DFT results

β-GaSe (P63/mmc); LDA; average volume per atom: 24 Å³ per atom [measured: volume = 24.13 Å³/atom (diffraction)]
MgCdZn2O4 (P3m1, #156), P3m1 order with 30% unlike pairs; MACE-MPA-0 (machine-learned potential); average volume per atom: 13 Å³ per atom